Simulation summary

Within r2SCAN+U, the MoCaBaF7 (001) surface in P2_1/c, no. 14 is found to have a surface energy of 0.51 J/m2.
Within r2SCAN+rVV10, the Ga4CdSb4S (11-20) surface in R3m, no. 160 is found to have a surface energy of 0.64 J/m2.
Within DFT (r2SCAN), full-Heusler MnFe2Ge is found to have a shear modulus of 62 GPa and a Young's modulus of 162 GPa.
Ta2SrBaO7 in Immm, no. 71 was studied in DFT (r2SCAN), where its shear modulus equals 76 GPa and its Young's modulus equals 191 GPa.
Within DFT (r2SCAN), V2N in P42/mnm is found to have a volume of 10.6 Å³/atom.
B20 BeAu was studied in DFT (r2SCAN), where its net moment equals 0.00 μB/atom.
half-Heusler BiNiPr was studied in DFT (r2SCAN) (remark: 4f levels left out), where its theoretical band gap equals 0.43 eV.
In3TaO7 in P-1 was studied in HSE06 with spin-orbit coupling where it matters, over all directions, where its mean electron mass equals 0.32 m_e.
Within DFT (r2SCAN), Cu3Ti2 in I4/mmm, no. 139 is found to have an energy of formation of -0.10 eV/atom. As measured, it has a formation enthalpy of -46.8 kJ/mol (calorimetry).
Within DD-RSH-CAM with spin-orbit coupling, Ba2TeBr2 in P-3m1, no. 164 is found to have a theoretical band gap of 4.33 eV.
Within r2SCAN+rVV10, the ordered Hg0.5Cd0.5Te0.5Se0.5 (11-20) surface in R3m, no. 160 is found to have an ionization energy of 5.34 eV.
Sc3CuO in Cmcm was studied in DFT (r2SCAN), where its bulk modulus equals 107 GPa.
Within DFT (r2SCAN), ScP in P6_3/mmc, no. 194 is found to have an energy of formation of -1.64 eV/atom. Experimentally, ScP (Fm-3m) has a formation enthalpy of -343 kJ/mol (298 K, Knudsen effusion at 1767-2209 K).
Within DFT (r2SCAN), SrNi2P4 in Fddd is found to have an elongation of the equilibrium shape of 1.14, a flatness of the equilibrium shape of 1.03, a share of the equilibrium shape on its main form of face of 27 %, a mean surface energy of the equilibrium shape of 0.85 J/m², a formation energy of a 5 nm particle of -0.620 eV per atom and a sphericity of the equilibrium shape of 0.96.
BaAs3 in C2/m, no. 12 was studied in hybrid DFT (HSE06), where its theoretical band gap equals 0.00 eV.
Within DFT (r2SCAN), ZrLu2O5 in P-1, no. 2 (nonmagnetic calculation) is found to have a volume of 13.1 Å³/atom.
The (115) surface of Cu19Ge in P4/mmm was studied in DFT (r2SCAN), where its surface energy equals 1.45 J/m2.
Within r2SCAN+rVV10, Ag2CaTe2 in P-3m1, no. 164 is found to have a shear modulus of 16 GPa and a Young's modulus of 44 GPa.
Within DFT (r2SCAN), Zn4O3S in I-42m is found to have a density of 5.27 g/cm³, an energy above competing phases of 67 meV/atom and a cohesive energy of 3.55 eV/atom.
In3AgAs2S2 in P-4m2, no. 115 was studied in hybrid DFT (HSE06), where its theoretical least direct gap equals 0.68 eV and its theoretical band gap with spin-orbit coupling equals 0.62 eV.
Within r2SCAN+rVV10, Sb2AsS2 in C2/m, no. 12 is found to have an exfoliation energy of 32.0 meV/Å².
Within DFT (r2SCAN), the point defect N_{i} in Al3V12C8 in P6_3/mcm, no. 193 is found to have a binding energy of one added N atom of 0.89 eV, a volume that one added N atom takes up of 0.5 Å³ and a change of the cell's net moment with one N atom added of 0.00 μB.
Within DFT (r2SCAN), the AlMg3Sm4 (11-20) surface in R-3m, no. 166 is found to have a surface energy of 1.01 J/m2.
Sc7Ag8Cs16SbBr48 in Fm-3m, no. 225 was studied in HSEsol, where its density equals 4.63 g/cm³ and its energy above competing phases equals 4 meV/atom.
Mo3Ti5 in Pmm2, no. 25 was studied in DFT (r2SCAN), where its energy of formation equals -0.04 eV/atom.
Within the study of a defect (r2SCAN, against HSE06's band edges), the point defect Rh_{Sn} in ilmenite-type SnMgO3 is found to have a defect's formation energy in mid-gap, under the growth that favours it of 0.68 eV.
BiGa2Se in I4_1/amd, no. 141 was studied in r2SCAN+rVV10, where its net moment equals 0.00 μB/atom.
Within a hydrogen-like model (on r2SCAN's band mass), the point defect H_{i} in ordered In1.5Ga0.5O3 in Ia-3, no. 206 (remark: a hydrogen-like estimate) is found to have a defect's donor level, below the conduction-band bottom of 0.02 eV and a defect's deepest level, from the nearer band edge of 0.02 eV.
Within GW (G₀W₀@r2SCAN), double perovskite TaInSr2O6 (start: r²SCAN) is found to have a theoretical band gap of 6.48 eV. As measured, TaInSr2O6 (P21/c) has a band gap of 3.84 eV (powder, diffuse reflectance).
ZnAg2GeTe3Se in Cm, no. 8 was studied in hybrid DFT (HSE06), where its theoretical least direct gap equals 0.42 eV.
the AlTa3 (100) surface in Pm-3n, no. 223 was studied in DFT (r2SCAN) (remark: on (100), with the saddle 0.77 eV below the gas), where its barrier to splitting gaseous H2O in r2SCAN equals 0.00 eV.
VTaC in P3m1, no. 156 was studied in DFT (r2SCAN), where its theoretical band gap equals 0.00 eV.